DFT results

Within DFT-PBEsol, Sr2HfSnO6 (I4/m) is found to have a computed direct band gap of 3.780 eV.

BN (P-6m2) (under an applied pressure of 4 GPa) was studied in GFN1-xTB (tight binding), where its computed direct band gap equals 3.782 eV. In experiments on BN (hexagonal layered, P63/mmc), the smallest direct gap is 6.36 eV (film, 300 K, photocurrent excitation spectroscopy).

Ga3AlP2Sb2 (Pmm2) was studied in HSE06@PBE (remark: doubtful: the step to a band edge, which was taken from another method's bands, may not hold here), where its computed direct band gap equals 0.886 eV.

Within PBEsol+U, Cd3SnS2Se2 (P3m1) (fixed Cd3ZnS2Se2 cell) is found to have a computed direct band gap of 1.142 eV.